Computed values

formula  space group  case  functional  theoretical bandgap energy [eV]  experiment
MgCd4ZnS6  P3m1  (10-10) biaxial strain, ε = -1.2%  HSE06@PBE  2.33  -
ordered InP0.5As0.5  I-42d  +1% uniaxial strain parallel to [001]  hybrid DFT (HSE06)  0.62  -
Be3HgS2Te2  R3m  -  DFT (r2SCAN)  1.18  -
La3YSc4O12  Im-3m  -  SCAN  3.12  -
FePtPdNi  P2/m  +3% uniaxial strain along [100]  DFT (PBE)  0.00  -
CoPt3Ni2  C2/m  (001) biaxial strain, ε = -0.75%  DFT (PBEsol)  0.00  -
Pb3Si3C4Ge2  P3m1  on the lattice of Sn3Si3C4Ge2  rev-vdW-DF2  0.00  -
GaAl3Sb2As2  Amm2  -  PBE0  1.75  -
Al2NP  P3m1  -  HSEsol  0.25  -
LaLuTa2O8  C2  -  RPBE  4.04  -
CdSiO3  C2/m  at 6 GPa  DFT (LDA)  1.56  CdSiO3 (P21/c) at ambient pressure: band gap 5.1 eV (powder, 10 K, synchrotron UV-VUV luminescence excitation edge)
ZrNb3C4  R-3m  (0001) biaxial strain, ε = +2%  DFT (PBEsol)  0.00  -